Computed values

formula & symmetry & case & method & remark & result & experiment \\
\hline
V5CuCo4 & P4/mmm & - & r2SCAN-L & - & density of states within about 0.2 eV of the Fermi energy 1.137 states/eV per atom & - \\
ordered PdGe$_{0.5}$Si$_{0.5}$ & P2$_{1}$ & lattice parameters set to Ni$_{2}$GeSi values & vdW-DF3-opt1 & - & density of states within about 0.2 eV of the Fermi energy 0.259 states/eV per atom & - \\
CoAu$_{7}$Si$_{2}$ & I4/mmm & lattice parameters set to CoPt$_{7}$Si$_{2}$ values & MS0 & - & largest on-site spin moment 2.232 μB & - \\
ordered TaW$_{0.2}$Mo$_{0.8}$ & P4/mmm & - & HSE06 & - & calculated band-gap energy 0.00 eV & - \\
Cd3Hg5O8 & P1 & at 6 GPa & evGW0@PBEsol & - & calculated band-gap energy 1.38 eV & - \\
K$_{6}$ZnCdH$_{10}$ & I$\bar{4}$2m & (001)-plane biaxial strain: -1% & PBEsol & - & atomic volume 17.3 Å³/atom & - \\
monoclinic aluminium niobate & - & +1.5% strain along [010], no Poisson relaxation & DD-PBE0 & - & calculated band-gap energy 6.00 eV & - \\
TaW$_{4}$ZrN$_{6}$ & P$\bar{6}$m2 & lattice parameters set to TaW$_{4}$MoN$_{6}$ values & MGGAC & - & density of states within about 0.4 eV of the Fermi energy 0.389 states/eV per atom & - \\
Be$_{2}$HgZnTeSe$_{3}$ & Cm & (001)-plane biaxial strain: -0.8% & r2SCAN & - & longest Be bond length in the first coordination shell 2.517 Å; out-of-plane strain normal to (001) 0.702 % & - \\
Fe$_{3}$CoNi$_{8}$ & Cmmm & (001)-plane biaxial strain: +1% & r2SCAN+rVV10 & - & net magnetization 1.38 μB/atom & - \\
Ni$_{6}$Ga$_{2}$In & C2/m & - & WC & - & density of states within about 0.2 eV of the Fermi energy 0.824 states/eV per atom & - \\
RuAg$_{3}$Cu$_{4}$ & P2/m & - & PBEsol & without LO-TO splitting & maximum zone-center phonon frequency (no LO-TO splitting) 255 cm^-1 & - \\
HfVSnS$_{6}$ & P3m1 & antiferromagnetic order between adjacent (10$\bar{1}$0) planes & mTASK & - & calculated band-gap energy 0.00 eV & - \\
Sr$_{2}$HfTiSe$_{6}$ & P4mm & P = 0.5 GPa & r2SCAN-L & - & density of states within about 0.2 eV of the Fermi energy 0.161 states/eV per atom & - \\
MgScNO & Pbcm & - & OFR2 & - & atomic volume 12.2 Å³/atom & - \\
Ca$_{3}$CuN$_{2}$O & P4/mmm & - & SevenNet-l3i5 (machine-learned potential) & without LO-TO splitting & maximum zone-center phonon frequency (no LO-TO splitting) 672 cm^-1 & - \\
SnY$_{4}$S$_{7}$ & P$\bar{3}$m1 & - & HSE06 & doubtful: it includes the strain energy of another functional's geometry & formation energy per atom -1.90 eV per atom & - \\
LiLa$_{2}$RuO$_{6}$ & C2/m & (001)-plane biaxial strain: -2.4% & HSE06 & - & atomic volume 11.7 Å³/atom & unstrained LiLa2RuO6 (P21/c): volume 12.20 Å³/atom (diffraction) \\
BaAg$_{2}$As$_{2}$ & I4/mmm & +0.8% uniaxial deformation along [001] & optB88-vdW & - & density of states within about 0.2 eV of the Fermi energy 0.404 states/eV per atom; strain energy per atom 0.219 meV/atom; uniaxial tensile stress (negative in compression) 0.332 GPa & - \\
ordered Ta$_{0.5}$Nb$_{0.5}$N & Pc & - & r2SCANh & - & calculated band-gap energy 1.04 eV & - \\
Ti$_{5}$Cu$_{3}$Pt$_{2}$ & P3m1 & - & LDA & doubtful: it includes the strain energy of another functional's geometry & formation energy per atom -0.10 eV per atom & - \\
ordered Cd$_{0.5}$Zn$_{0.5}$O & Pmmn & - & PBEsol & - & formation energy per atom -1.19 eV per atom & - \\
Co$_{3}$NiAl$_{2}$ & Cm & (100)-plane biaxial strain: +0.8% & MACE-MPA-0 (machine-learned potential) & - & atomic volume 11.7 Å³/atom & - \\
Ba3ZnAs2O & P4/mmm & - & PET-MAD-S 1.6 (machine-learned potential) & - & atomic volume 33.1 Å³/atom & - \\